Calculated properties

- VZnAsO6 in #8: PET-OMat-S (machine-learned potential) volume 13.1 Å³/atom
- GaIn4PSb4 in #8, -1% isotropic strain within the (010) plane: PET-MAD-S 1.6+D3(BJ) (machine-learned potential) volume 30.8 Å³/atom
- HfPbO2S in #123, at 3 gigapascals: DFT-LDA volume 16.2 Å³/atom
- rock-salt PbS, +2.25% isotropic strain within the (001) plane: DFT-LDA volume 26.0 Å³/atom; vs lab value: unstrained PbS (Fm-3m): volume = 25.86 Å³/atom (120 K, diffraction)
- GeSi3C3Sn in R3m: vdW-DF-cx volume 14.3 Å³/atom
- TiCd2 in P63/mmc: optB88-vdW volume 19.9 Å³/atom
- Ni3CoB2 in #42: PET-OMat-S (machine-learned potential) volume 8.7 Å³/atom
- ScBSb2 in #8: DFT (PBE) volume 21.2 Å³/atom
- Sn3PbTe4 in Pm-3m: SevenNet-0 (machine-learned potential) volume 33.6 Å³/atom
- dhcp Cu: DFT (PBE) volume 11.9 Å³/atom; vs lab value: Cu (Fm-3m): volume = 11.81 Å³/atom (diffraction)
- ZrO2 in P42/nmc: SevenNet-0+D3(BJ) (machine-learned potential) volume 11.5 Å³/atom; vs lab value: volume = 11.16 Å³/atom (diffraction)
- PtGe in #164: DFT (PBEsol) volume 19.6 Å³/atom; vs lab value: PtGe (Pnma): volume = 16.08 Å³/atom (diffraction)